Simulation summary

Cr3Si-type Mo₃Os, biaxially strained by +2.4% in the (001) plane, cell otherwise fixed | GGA-PBEsol (remark: without LO-TO splitting) | highest-frequency Γ mode without LO–TO splitting 256 cm-1
WNbCSi (R3m) | MACE-MPA-0 (machine-learned potential) (remark: without LO-TO splitting) | highest-frequency Γ mode without LO–TO splitting 431 cm-1
NiAs-type aluminium arsenide | GFN1-xTB (tight binding) (remark: doubtful: it relaxed to a cell whose proportions differ from the given one's by over 8%) | bulk modulus B 85 GPa; vs measured: bulk modulus = 73 GPa (NiAs type, high-pressure phase, extrapolated to zero pressure, EDXD)
O2 Si1 Sn2 (I-4m2, tetragonal) | PBE+D3(BJ) | average volume per atom 19 Å³ per atom
C3 Ge3 Sn2 (P3m1, trigonal), at p = 4 GPa | GGA-PBEsol | N(E) within ~0.2 eV of EF 0.309 states/eV per atom
MnFePtNi5 (P4/mmm) | GGA-PBEsol | average volume per atom 11 Å³ per atom
TaMoS2Se2, sheet | MS2 (remark: doubtful) | work function 5.7 eV
HfTi3AlN3 (P-6m2), -1% uniaxial strain along [11-20] | PET-OMat-S (machine-learned potential) | strain energy 1.126 meV/atom | uniaxial stress σ (positive in tension) -3.037 GPa
As1 O6 Pb2 Ta1 (Pmm2, orthorhombic) | HSE | calculated bandgap energy 0.3 eV
C2 Ge2 Pb1 Si3 (Cmm2, orthorhombic) | r²SCAN | heat of formation 0.5 eV per atom
NiSnNb2O8 (C2/m), +1% biaxial strain in the (001) plane, other dimensions held | PBE+U | net magnetization 0.2 μ_B/atom
Fe6 Ga1 Sn1 (P-6m2, hexagonal), treated as non-magnetic | GGA-PBE | unit cell dimension a 5.220 Å | lattice parameter c 4.095 Å | mass density 8.994 g/cm3 | average distance from each atom to its closest neighbor 2.471 Å
3C-carborundum | HSE | calculated minimum direct energy gap 5.729 eV; vs measured: smallest direct gap = 6.0 eV (cubic, 300 K)
ordered Cd₀.₅Zn₀.₅Cl₂, nanosheet, biaxial in-plane strain ε = +1.2% | GGA-PBE | calculated bandgap energy 4.0 eV
monoclinic zirconium(IV) oxide (P2₁/c, monoclinic), (010) in-plane biaxial strain of -0.5% | GGA-PBE (remark: doubtful) | orientationally averaged effective hole mass (harmonic average) 2.598 m0
ordered NiSe₀.₅Te₀.₅, nanosheet, +2.4% uniaxial strain along the shortest lattice vector | GGA-PBEsol | N(E) within ~0.2 eV of EF 0.894 states/eV per atom | strain energy 2.041 meV/atom | uniaxial stress (tension positive) 1.040 N/m
MgCdAl4O8 (F-43m) | MACE-MPA-0 (machine-learned potential) | polycrystalline longitudinal sound velocity 7.991 km s⁻¹ | transverse elastic wave velocity in the polycrystal 4.161 km s⁻¹ | elastic Debye temperature θD 637.3 K
ordered Hg₀.₅Zn₀.₅S (Cm, monoclinic) | Stillinger-Weber (force field) (remark: without LO-TO splitting) | highest-frequency Γ mode without LO–TO splitting 449 cm-1
Cu3 Nb1 S2 Se2 (Cmm2, orthorhombic) | rSCAN | orientationally averaged effective hole mass (harmonic average) 0.675 m0
rock-salt InP (Fm-3m) | LDA | average volume per atom 20 Å³ per atom; vs measured: InP (F-43m): volume = 25.27 Å³/atom (diffraction)
Hf1 S1 Te1 (P-6m2, hexagonal) | PBE+D3(BJ) | mass density 7.632 g/cm3 | average distance from each atom to its closest neighbor 2.724 Å | unit cell dimension a 3.612 Å | lattice parameter c 13.02 Å | average Hf-site bond length (6 nearest neighbors) 2.724 Å
Fe1 H2 O2, nanosheet, biaxial in-plane strain ε = +1% | HSE | CBM depth below vacuum 1.1 eV
Sr2HfZrO6 (P4/mmm) | GGA-PBEsol | unit cell dimension a 4.114 Å | lattice parameter c 8.231 Å | mass density 6.447 g/cm3 | average distance from each atom to its closest neighbor 2.222 Å
ordered Si₀.₈₇₅Ge₀.₁₂₅ (P-43m, cubic), (001) in-plane biaxial strain of -2.4% | r²SCAN | average volume per atom 20 Å³ per atom
TaSbO5 (Amm2) | HSE06@PBE | calculated bandgap energy 3.0 eV
orthorhombic silicon(IV) selenide (Ibam, orthorhombic) | r2SCAN+rVV10 | calculated minimum direct energy gap 2.216 eV
ZrSiC2 (P3m1), +1% uniaxial strain along [1-100] | GGA-PBE | calculated minimum direct energy gap 0.812 eV
Ag1 Cl6 In1 Tc1 (R3, rhombohedral) | optB88-vdW | average volume per atom 24 Å³ per atom
Cu2 Ga1 O4 Sc1 (P-3m1, trigonal), in the unit cell of Cu₂GaAlO₄ | GW (G0W0 from PBE) | calculated bandgap energy 2.7 eV
ordered Zr₀.₇₅Ti₀.₂₅O₂ (I-42m, tetragonal), (110) in-plane biaxial strain of +2% | rigid-ion Morse (force field) | average volume per atom 11 Å³ per atom
rutile TiO2 (P42/mnm), -0.75% biaxial strain in the (001) plane | r²SCAN (remark: without LO-TO splitting) | highest-frequency Γ mode without LO–TO splitting 825 cm-1; vs measured: unstrained TiO2 (rutile, P42/mnm): highest zone-centre phonon = 826 cm⁻¹ (single crystal, B2g mode)
ordered Sn₀.₃₁₂₅Ge₀.₆₈₇₅ (P3m1, trigonal) | GGA-PBEsol | heat of formation 0.1 eV per atom